At the r2SCAN, harmonic level, AlSi₂Y₆ (Immm) shows a highest frequency in the r²SCAN phonon dispersion of 410 1/cm, a softest cell-doubling zone-boundary phonon in r2SCAN (imaginary frequencies given as negative) of 43 1/cm, a ratio of the frequencies just above and just below the lowest phonon gap in r2SCAN (1 for a gapless spectrum) of 1.08 and a volumetric lattice heat capacity CV/V at 298 K from r2SCAN harmonic phonons of 1.495 MJ/(m³·K).
According to r²SCAN, AlCo₆Sc₁₂ (Im3̄) has a bulk modulus B of 75 GPa.
At the r²SCAN level, beta-sodium aluminate shows a lattice thermal conductivity along the most conductive direction at 300 K (BTE, r2SCAN) of 10.76 W/mK.
According to r2SCANh, half-Heusler AsBeLi has an atomic volume of 14 A^3/atom. In the lab, AsBeLi (P4/nmm) shows a volume of 14.57 Å³/atom (diffraction).